DFT results

We ran r²SCAN+U on Ni8CoRh15O32 in Cm, #8 and found that its ΔHf is -1.0 eV/atom. When zircon-type hafnium silicate (no spin) is calculated with r2SCAN, the ΔHf is -3.5 eV/atom. Experiment gives HfSiO4 (I41/amd) a formation enthalpy of -2050 kJ/mol (powder, 298 K, drop solution calorimetry). When ScRuGa2 in P21/m, #11 is calculated with r2SCAN, the ΔHf is -0.6 eV/atom. When Cs2ZrO3 in Cmcm is calculated with r2SCAN, the ΔHf is -2.7 eV/atom.